compound & space group & case & experiment & functional & volume [Å³/atom] \\
\hline
cubic MgAu$_2$Ga & Fm$\bar{3}$m, No. 225 & under biaxial strain of +1.6% in the (001) plane & unstrained MgAu2Ga (P63/mmc): volume = 17.91 Å³/atom (297 K, diffraction) & PBEsol & 16.8 \\